cristobalite-type BAsO4 (I-4), (110) in-plane biaxial strain of +0.75% / BLYP / calculated band-gap energy: 4.6 eV
hexagonal MoSeTe (P-6m2), (0001) in-plane biaxial strain of +0.5% / DFT-HSE06 / calculated band-gap energy: 1.0 eV
α-LiIO3, biaxially strained by +2% in the (0001) plane, cell otherwise fixed / GLLB-SC / calculated band-gap energy: 6.2 eV; vs measured: unstrained LiIO3 (P63): band gap = 4.0 eV (room-temperature experimental gap)
orthorhombic In2ClI (Amm2), (001) in-plane biaxial strain of +1.2% / DFT-HSE06 / calculated band-gap energy: 1.6 eV
trigonal cadmium mercury sulfide CdHgS2 (P3m1), uniaxial strain ∥ [0001]: +2% / GW (G0W0 from PBE) / calculated band-gap energy: 0.7 eV
IrRh2Sn (I4/mmm), +2.4% uniaxial strain along [001] / MS2 / calculated band-gap energy: 0.0 eV
rhombohedral BaTiO3 (R3m), (0001) in-plane biaxial strain of +3% / DFT-HSE06 / calculated band-gap energy: 4.2 eV; vs measured: unstrained BaTiO3 (tetragonal, P4mm): band gap = 3.2 eV (approximate)
orthorhombic HfSiO4 (F222) / DFT-r2SCAN / calculated band-gap energy: 5.3 eV; vs measured: HfSiO4 (amorphous): band gap = 6.0 eV
monoclinic Mn2Ge2Se3Te (Pm) / DFT (LDA) / calculated band-gap energy: 0.0 eV
tetragonal magnesium chloride MgCl2 (P4_2/mnm) / HSE06@PBE / calculated band-gap energy: 5.9 eV; vs measured: MgCl2 (R-3m): band gap = 9.2 eV
trigonal Ge3Si (P3m1), uniaxial strain ∥ [11-20]: +1.2% / DFT (LDA) / calculated band-gap energy: 0.0 eV
tetragonal SiPt (I-4m2), keeping the SiSn lattice / WC / calculated band-gap energy: 0.0 eV; vs measured: unstrained SiPt (B31, Pnma): band gap = 0 eV (a metal, no gap)
cubic SrTiO3 (Pm-3m) / DFT (LDA) / calculated band-gap energy: 1.8 eV; vs measured: band gap = 3.2 eV (powder, photoelectrochemical photocurrent spectrum)
Sn2Si4C3Ge3 (P3m1), +1.6% uniaxial strain along [1-100], other dimensions held / rev-vdW-DF2 / calculated band-gap energy: 0.0 eV
monoclinic Nb3Co3SnGeSi2 (Pm), uniaxial strain ∥ [100]: -1% / DFT-PBEsol / calculated band-gap energy: 0.0 eV
h-BN (P6_3/mmc) / non-SCC DFTB+LJ (tight binding) / calculated band-gap energy: 3.4 eV; vs measured: band gap = 5.97 eV (hexagonal, bulk)